{"formula": "intermetallic Hf2Zr3TaCu2", "sg": "No. 107", "xc": "PBEsol", "mean density of states in a window of roughly ±0.4 eV centred on E_F [states/eV per atom]": 0.921, "G_Hill [GPa]": 46.22, "Hill Young's modulus E_H [GPa]": 123.7, "highest Γ-point phonon frequency of the simulation cell [cm^-1]": 200.8, "excess enthalpy over a mechanical mixture of P4/mmm HfZr2Cu and P4/mmm HfTa2Cu [meV per atom]": 24.20, "polycrystalline Poisson's ratio ν (Hill average)": 0.338}
{"formula": "Fe2As2O7", "sg": "C2/m", "case": "on the lattice of Fe2P2O7", "xc": "PET-OMat-S (machine-learned potential)", "remark": "doubtful: it relaxed to a cell whose proportions differ from the given one's by over 8%", "lowest optical phonon frequency at Γ (imaginary shown as negative) [cm^-1]": -129.4}
{"formula": "SrOBr", "sg": "C2/m", "case": "at 3 GPa", "xc": "r²SCAN+D3(BJ)", "remark": "without LO-TO splitting", "top zone-centre optical mode [cm^-1]": 827}
{"formula": "CaAgMgSi2 (calcium silver magnesium silicide)", "sg": "No. 119", "xc": "r2SCAN", "calculated energy band gap [eV]": 0.00}
{"formula": "intermetallic Ti3Cu", "sg": "No. 123", "xc": "r2SCAN", "remark": "doubtful", "Fermi-surface average of v_F [10⁵ m/s]": 2.147}
{"formula": "intermetallic Zr3Ta2Al", "sg": "No. 65", "xc": "PET-MAD-S 1.6 (machine-learned potential)", "incompressibility [GPa]": 103}
{"formula": "CrAu4", "sg": "C2/m", "case": "+4.5% biaxial strain in the (001) plane, other dimensions held", "xc": "vdW-DF-C09", "mean density of states in a window of roughly ±0.4 eV centred on E_F [states/eV per atom]": 0.454, "maximum site-projected spin moment [μ_B]": 3.721, "measured": "unstrained CrAu4 (Au4X structure, I4/m): ordered moment = 3.2 μB (for Cr, literature magnetic measurement)"}
{"formula": "Cu2MgS2SeSiTe", "sg": "No. 1", "xc": "r2SCAN", "remark": "doubtful", "harmonic mean of the directional hole effective masses [mₑ]": 0.612}
{"formula": "Ag2BiGaO4 (silver bismuth gallium oxide)", "sg": "No. 164", "xc": "r2SCAN", "harmonic mean of the directional hole effective masses [mₑ]": 1.767}
{"formula": "fcc iridium", "sg": "No. 225", "case": "ε = +1.6% along [110], all other strain components zero", "xc": "HISS", "calculated energy band gap [eV]": 0.00, "measured": "unstrained Ir (fcc, Fm-3m): band gap = 0 eV (a metal, no gap)"}
{"formula": "barium cuprate", "sg": "No. 63", "xc": "HSE06", "ΔE_f [eV per atom]": -1.61}
{"formula": "Li2H6PtO6", "sg": "P-3", "case": "-2.25% biaxial strain in the (0001) plane, other dimensions held", "xc": "rVV10", "lowest optical phonon frequency at Γ (imaginary shown as negative) [cm^-1]": 182.9}
{"formula": "Ag2Cl3HgI", "sg": "No. 1", "xc": "LDA", "ΔE_f [eV per atom]": -0.57}
{"formula": "AuPbAs (gold lead arsenide)", "sg": "No. 156", "xc": "rMS-RPBEl", "volume [Å³ per atom]": 24.3}
{"formula": "Al3In2N3P2", "sg": "No. 160", "case": "with the lattice vectors of Ga2Al3N3P2", "xc": "PBEsol", "mean density of states in a window of roughly ±0.2 eV centred on E_F [states/eV per atom]": 0.136}
{"formula": "Mn3ZnC (manganese zinc carbide)", "sg": "No. 221", "case": "under biaxial strain of +1.2% in the (110) plane", "xc": "r2SCAN", "lowest optical phonon frequency at Γ (imaginary shown as negative) [cm^-1]": 144.7}
{"formula": "ordered Mg0.6Zn0.4Se", "sg": "No. 119", "case": "uniaxial strain ε = +1% along [110]", "xc": "PBEsol", "strain energy E_s [meV per atom]": 0.244, "uniaxial stress (+ tensile, − compressive) [GPa]": 0.324}
{"formula": "Ce4Ge3Mn4Si", "sg": "No. 107", "xc": "PBEsol", "ΔE_f [eV per atom]": -0.45}
{"formula": "IrNiGe4 (iridium nickel germanide)", "sg": "No. 123", "xc": "PBEsol", "mean density of states in a window of roughly ±0.2 eV centred on E_F [states/eV per atom]": 0.303, "G_Hill [GPa]": 33.03, "Hill Young's modulus E_H [GPa]": 91.86, "c11 [GPa]": 180.9, "c12 [GPa]": 113.2, "c13 [GPa]": 122.0}
{"formula": "intermetallic V7Cu", "sg": "No. 229", "xc": "PBEsol", "lowest optical phonon frequency at Γ (imaginary shown as negative) [cm^-1]": 130.6, "λ_e-ph": 0.768, "electron mean free path (EMFP) at room temperature [nm]": 2.260}
{"formula": "RuIr4", "sg": "R-3m", "xc": "PBEsol", "incompressibility [GPa]": 381}
{"formula": "BrCaO6Tl", "sg": "No. 149", "xc": "GAM", "G_Hill [GPa]": 32.86, "Hill Young's modulus E_H [GPa]": 86.64, "c11 [GPa]": 169.0, "c12 [GPa]": 96.79, "c13 [GPa]": 36.11}
{"formula": "BaMoO8SrW", "sg": "No. 82", "xc": "PBEsol", "c33 [GPa]": 91.12, "c44 [GPa]": 29.08, "highest Γ-point phonon frequency of the simulation cell [cm^-1]": 921.6, "excess enthalpy over a mechanical mixture of I-4 Ba2WMoO8 and I-4 Sr2WMoO8 [meV per atom]": 9.069, "polycrystalline Poisson's ratio ν (Hill average)": 0.312, "longitudinal acoustic velocity (polycrystalline average) [km/s]": 4.289}
{"formula": "intermetallic In3IrAu2", "sg": "No. 123", "xc": "MACE-MPA-0 (machine-learned potential)", "remark": "doubtful: it relaxed to a cell whose proportions differ from the given one's by over 8%", "volume [Å³ per atom]": 19.5}